Computed values

V$_{2}$W [P-3m1] by HSE06 => average DOS within approximately ±0.2 eV of the Fermi level 0.925 states/eV per atom, mean magnitude of the group velocity on the Fermi surface 4.020 10⁵ m/s
In$_{2}$Ga$_{5}$N$_{7}$ [I-4m2] by PET-OMAD-S (machine-learned potential) => min. optical phonon freq. at Γ (imag. as negative) 69.59 1/cm, orientation-averaged phonon thermal conductivity at room temperature 64.79 W m⁻¹ K⁻¹, κ$_{ph}$(300 K) perpendicular to the c axis 80.76 W m⁻¹ K⁻¹, average lattice thermal conductivity of the isotopically pure crystal at room temperature 71.18 W m⁻¹ K⁻¹
AuIn$_{2}$ [P4/mmm] by r2SCAN => heat of formation -0.18 eV/atom [measured: AuIn2 (Fm-3m): formation enthalpy -18 kcal/mol, or -0.26 eV/atom (298.15 K)]
RuPtCoNi5 [P4/mmm] by HSE06 => calculated bandgap 0.00 eV
ZrCdNAs [R-3m], same cell size and shape as ThCdNAs by LDA => average DOS within approximately ±0.2 eV of the Fermi level 0.167 states/eV per atom
CdPbTeO$_{6}$ [P312] by MACE-MPA-0 (machine-learned potential) => heat of formation -1.15 eV/atom
C15 YbCo$_{2}$, ε$_{biax}$ = +1% in the (001) plane by r2SCAN => calculated bandgap 0.00 eV
BeLiAgGeS4 [I-4] by r2SCAN => CBM effective mass 0.45 mₑ
AgMgInSe$_{3}$ [Cm] by r2SCAN => volume per atom 27.5 A^3/atom
CaMgSi$_{2}$N$_{4}$ [I-4] by RPA@r2SCAN => heat of formation -1.25 eV/atom
Mg$_{2}$NF [R-3m] by GLLB-SC => calculated minimum vertical band gap 3.201 eV
Ni$_{2}$In [Fd-3m] by r2SCAN => cell parameter a 6.879 angstrom, density 9.476 g/cm³, ⟨d$_{NN}$⟩ 2.572 angstrom
MoGeO$_{2}$ [C2/m], ε$_{biax}$ = -1% in the (010) plane by PBEsol (remark: doubtful) => average DOS within approximately ±0.2 eV of the Fermi level 0.336 states/eV per atom, E(ε) − E(0) 1.953 meV/atom
FePdCu$_{2}$ [P4mm] by HSE06 => calculated bandgap 0.00 eV
PtRh$_{2}$ [P-3m1] by OFR2 => calculated bandgap 0.00 eV
Tl$_{2}$TeSeO$_{6}$F$_{2}$ [Pm] by r2SCAN => CBM effective mass 0.62 mₑ
InScAlN$_{3}$ [C2/m] by optB88-vdW => calculated bandgap 1.98 eV
NiCuAl$_{2}$ [R3m] by optB86b-vdW => average DOS within approximately ±0.2 eV of the Fermi level 0.357 states/eV per atom
ordered Cd$_{0.6}$Mg$_{0.4}$Se$_{0.2}$Te$_{0.8}$ [I-4m2] by M06-SX => calculated minimum vertical band gap 2.000 eV
Rb$_{2}$PtS$_{2}$ [Immm] by SevenNet-l3i5 (machine-learned potential) => volume per atom 27.3 A^3/atom [measured: volume 26.33 Å³/atom (diffraction)]
V4CrMo5 [Amm2] by r2SCAN => volume per atom 14.2 A^3/atom
ordered CdS$_{0.2}$Se$_{0.8}$ [I-4] by PBEsol => second-order elastic constant C$_{13}$ 47.82 GPa, second-order elastic constant C$_{33}$ 65.81 GPa, second-order elastic constant C$_{44}$ 23.16 GPa, Hill-averaged Poisson ratio 0.366, longitudinal wave speed c$_{L}$ in a polycrystal 3.686 km/s, transverse elastic wave velocity in the polycrystal 1.695 km/s
CsK$_{2}$TlCl$_{4}$ [P2/m], ε$_{biax}$ = +0.8% in the (001) plane by PBEsol (remark: without LO-TO splitting) => top zone-centre optical mode 152 1/cm
chalcopyrite CuGaS$_{2}$, ε$_{biax}$ = +1.5% in the (001) plane by LDA => volume per atom 18.1 A^3/atom [measured: unstrained CuGaS2 (I-42d): volume 18.72 Å³/atom (diffraction)]